{"formula": "epsilon-indium monoselenide", "xc": "HSE", "computed maximum gap around the Fermi energy [eV]": 1.170, "computed ε(lowest unoccupied) − ε(highest occupied) [eV]": 1.170, "lab value": "band gap = 1.31 eV (4 K, near-band-edge photoluminescence peak)"}
{"formula": "Ga₆PAs₅", "sg": "C2, No. 5", "case": "(100) surface plane, 17.9-Å-thick slab", "xc": "HSE12", "E_vac − E_VBM [eV]": 5.53}
{"formula": "BaPt2Al2", "sg": "I4/mmm", "case": "(101) surface, 8.0 Å film", "xc": "r²SCAN+D3(BJ)+SOC", "remark": "doubtful", "density of states within about 0.2 eV of the Fermi energy [states/eV per atom]": 0.596}
{"formula": "Mg₃ZrAu₂", "sg": "Pmc2₁, No. 26", "case": "Au(Mg)⁰ (next to 5 Au, 4 Mg and 4 Zr), 24-site supercell, all Δμ = 0 relative to the elemental phases", "xc": "GGA-PBEsol", "defect formation enthalpy ΔH_f [eV]": -0.27}
{"formula": "D024 ZrPd₃", "case": "(0001) surface plane, 6.9-Å-thick slab", "xc": "EAM (force field)", "surface energy γ [J m⁻²]": 1.57}
{"formula": "HfAgGe₂", "sg": "P4/nmm, No. 129", "xc": "r²SCAN+SOC", "computed E_gap [eV]": 0.00}
{"formula": "B2 cobalt aluminide", "sg": "Pm3̄m, No. 221", "case": "Mn(Al), doped with 3.12% manganese", "xc": "SOGGA11", "density of states within about 0.4 eV of the Fermi energy [states/eV per atom]": 0.556, "spin polarization around the Fermi energy [%]": 8.27, "cell spin magnetic moment [μB]": 5.098, "largest atomic spin magnetic moment [μB]": 3.037}
{"formula": "Ca₃RhCu", "sg": "Pmmn, No. 59", "case": "(100) surface plane, 12.6-Å-thick slab", "xc": "GGA-PBEsol", "remark": "doubtful", "density of states within about 0.2 eV of the Fermi energy [states/eV per atom]": 0.592}
{"formula": "MgNbCo₂", "case": "(110)-oriented film, ca. 11 Å thick, outermost magnesium exchanged for silver", "xc": "r²SCAN", "density of states within about 0.2 eV of the Fermi energy [states/eV per atom]": 0.759}
{"formula": "BaAg₂InSe₄", "sg": "I4̄2m, No. 121", "xc": "r²SCAN+D3(BJ)-ATM+SOC", "remark": "doubtful: it includes the strain energy of another functional's geometry", "heat of formation [eV/atom]": -0.89}
{"formula": "VZrCN", "sg": "R3̄m, No. 166", "case": "Zr(V)⁰, 32-site supercell", "xc": "v2-sregTM", "density of states within about 0.4 eV of the Fermi energy [states/eV per atom]": 0.403}
{"formula": "Y4CoAg", "sg": "C2/c", "case": "(100) surface, 12.2 Å film", "xc": "vdW-DF-cx", "remark": "doubtful: it includes the strain energy of another functional's geometry", "surface energy γ [J m⁻²]": 1.31}
{"formula": "BaLa4", "sg": "I4/mmm", "case": "(101) surface, 7.3 Å film", "xc": "r²SCAN", "work function [eV]": 2.66}
{"formula": "NiAgCu4Al2", "sg": "R3m", "xc": "r²SCAN+rVV10", "density of states within about 0.4 eV of the Fermi energy [states/eV per atom]": 0.284}
{"formula": "Ba₃Y₄O₉", "sg": "R3, No. 146", "xc": "HSE06+BSE", "refractive index at 589 nm including excitonic effects": 2.086}
{"formula": "Mg₅ZnGa₄", "sg": "P4/mmm, No. 123", "case": "(110) surface plane, 7.0-Å-thick slab", "xc": "HSE", "computed E_gap [eV]": 0.00}